Benchmark for C14H18CdO12S2 (P-1)

Volume. Measurements give 9.94 Å³/atom (295 K, diffraction). Calculations give 9.3 Å³/atom with r²SCAN+rVV10.